Q: What does DFT (PBE) give for a (100) film of WGeSi (about 8 Å thick)?
A: The WF is 4.8 eV.

Q: What does PBE+D3(BJ) give for a 2D sheet of trigonal GeSSe (space group P3m1) (4 layers) (remark: doubtful)?
A: The WF is 5.5 eV.

Task: estimate the r2SCAN+SOC result for the fcc Pd (111) surface (13.4 Å film).
Answer: WF 5.2 eV
When the (111) surface of Pd (Fm-3m) is measured, the work function is 5.55 eV ((111) face).

Task: estimate the revPBE result for the monoclinic Al$_{2}$CHf$_{6}$N (110) surface (space group C2/m) (6.3 Å film).
Answer: WF 2.8 eV

Q: What does DFT (PBE) give for the rhombohedral HgIn (11$\bar{2}$0) surface (space group R$\bar{3}$m) (7.4 Å film)?
A: The WF is 4.0 eV.

Task: estimate the WC result for the tetragonal AsGe (100) surface (space group I4mm) (9.3 Å film).
Answer: WF 4.9 eV

Task: estimate the DFT (PBE) result for Ga at the Fe position in a sheet of FeI$_{2}$ (under +0.5% of biaxial strain in its plane, 14.3% Ga) (remark: not the ground state).
Answer: WF 4.8 eV

Task: estimate the r2SCAN+rVV10 result for the (110) surface of Ta2NbC2Si (space group I4mm) (6.6 Å film).
Answer: WF 4.4 eV

Q: What does DFT (PBEsol) give for the cubic HNi (110) surface (space group Fm$\bar{3}$m) (3.9 Å film)?
A: The WF is 4.5 eV.

Q: What does DFT (PBEsol) give for the rutile-type O$_{2}$Os (100) surface (6.7 Å film)?
A: The WF is 5.4 eV.

Q: What does DFT-LDA give for the monoclinic NbW (001) surface (space group P2$_{1}$/m) (21.2 Å film)?
A: The WF is 3.6 eV.

Q: What does DFT (PBEsol) give for the (001) surface of Ru2Al3 (space group I4/mmm) (14.2 Å film) (remark: doubtful: the k-mesh, or the interpolation on it, may be too coarse)?
A: The WF is 3.3 eV.